Calculated properties

compound  symmetry  case  method  remark  result  experiment
rock-salt HfN  Fm-3m  -  PBEsol  -  density of states within about 0.4 eV of the Fermi level 0.298 states/eV per atom  -
Cu4S3O  I-42m  -  r2SCAN  -  density of states within about 0.4 eV of the Fermi level 0.429 states/eV per atom; highest zone-centre vibration of the computed cell 395.0 cm⁻¹; energy of mixing from CuO and CuS in the P42/mmc structure 62.81 meV/atom  -
Al$_4$Pt$_4$RhIr  C2/m  -  PBEsol  -  density of states within about 0.4 eV of the Fermi level 0.236 states/eV per atom; shear modulus (Hill average) 82.49 GPa; Young's modulus (Hill average) 217.1 GPa; highest zone-centre vibration of the computed cell 405.4 cm⁻¹; energy of mixing from RhPt2Al2 and IrPt2Al2 in the P-3m1 structure 0.215 meV/atom; Poisson's ratio (Hill average) 0.316  -
MnIr  Pmma  -  optB88-vdW  -  density of states within about 0.4 eV of the Fermi level 0.794 states/eV per atom; largest spin moment on one atom 1.658 μB  -
Al$_3$N$_2$As  P6$_3$mc  -  PBEsol  -  density of states within about 0.4 eV of the Fermi level 0.177 states/eV per atom  -
TiTe$_3$  P2$_1$/m  -  r²SCAN+D3(BJ)  -  density of states within about 0.4 eV of the Fermi level 0.334 states/eV per atom; highest zone-centre vibration of the computed cell 259.3 cm⁻¹  -
VWGe4  C2/m  -  r2SCAN  -  density of states within about 0.4 eV of the Fermi level 0.343 states/eV per atom; highest zone-centre vibration of the computed cell 280.9 cm⁻¹  -
Pt3SSe5  R3  -  optB88-vdW  -  density of states within about 0.4 eV of the Fermi level 0.226 states/eV per atom  -
In$_8$Au$_2$PdNi  I4/mmm  -  LDA  -  density of states within about 0.4 eV of the Fermi level 0.380 states/eV per atom  -
Ga$_2$AlLa$_3$Ca$_3$Si$_3$  C2  -  AM05  -  density of states within about 0.4 eV of the Fermi level 0.570 states/eV per atom  -
Al$_6$WNbNi$_4$  C2/m  -  optB86b-vdW  -  density of states within about 0.4 eV of the Fermi level 0.583 states/eV per atom  -
Al$_3$Fe$_4$Ge  Im$\bar{3}$m  -  PBEsol  -  density of states within about 0.4 eV of the Fermi level 1.036 states/eV per atom; spin polarisation near the Fermi level -40.82 %; shear modulus (Hill average) 117.9 GPa; Young's modulus (Hill average) 296.3 GPa; highest zone-centre vibration of the computed cell 406.2 cm⁻¹; largest spin moment on one atom 0.447 μB  -
Ta$_3$C$_2$S  P6$_3$/mmc  in the unit cell of Ta$_3$B$_2$S  r2SCAN  -  density of states within about 0.4 eV of the Fermi level 0.509 states/eV per atom  -
Mo$_2$W$_2$Si$_7$Ge  I4mm  -  PBEsol  -  density of states within about 0.4 eV of the Fermi level 0.139 states/eV per atom  -
PbFe$_2$Ba$_3$Se$_9$  P$\bar{3}$m1  -  HSE06  -  density of states within about 0.4 eV of the Fermi level 0.263 states/eV per atom; spin polarisation near the Fermi level 6.85 %; largest spin moment on one atom 3.701 μB  -
C11b MoGe$_2$  -  -  PBEsol  -  density of states within about 0.4 eV of the Fermi level 0.256 states/eV per atom; highest zone-centre vibration of the computed cell 264.2 cm⁻¹  -
ZnCa$_4$  I4/mmm  -  optB88-vdW  -  density of states within about 0.4 eV of the Fermi level 1.022 states/eV per atom  -
Nb5Ge  Cmmm  -  r2SCAN  -  density of states within about 0.4 eV of the Fermi level 0.807 states/eV per atom; highest zone-centre vibration of the computed cell 250.9 cm⁻¹  -
Ca2AgAu5Ga4  Immm  -  PBEsol  -  density of states within about 0.4 eV of the Fermi level 0.345 states/eV per atom; shear modulus (Hill average) 33.52 GPa; Young's modulus (Hill average) 90.00 GPa; highest zone-centre vibration of the computed cell 233.2 cm⁻¹; energy of mixing from CaAg3Ga2 and CaAu3Ga2 in the Cmmm structure -10.56 meV/atom; Poisson's ratio (Hill average) 0.343  -
CrAu4  C2/m  +3% biaxial strain in the (001) plane  HISS  -  density of states within about 0.4 eV of the Fermi level 0.257 states/eV per atom; largest spin moment on one atom 4.222 μB; energy relative to the unstrained cell 13.97 meV/atom; mean in-plane stress, positive in tension 4.054 GPa  unstrained CrAu4 (Au4X structure, I4/m): ordered moment 3.2 μB (for Cr, literature magnetic measurement)
BiNb$_5$  Cmmm  -  mBEEF  -  density of states within about 0.4 eV of the Fermi level 0.772 states/eV per atom  -
RuCoNiAl3  P4mm  -  SCAN  -  density of states within about 0.4 eV of the Fermi level 0.383 states/eV per atom  -
AlVTa  Imma  -  PBEsol  -  density of states within about 0.4 eV of the Fermi level 0.829 states/eV per atom  -
Sc2TiIn3  P4/mmm  -  r2SCAN  doubtful: two programs disagree under PBEsol  density of states within about 0.4 eV of the Fermi level 0.562 states/eV per atom; largest spin moment on one atom 1.089 μB  -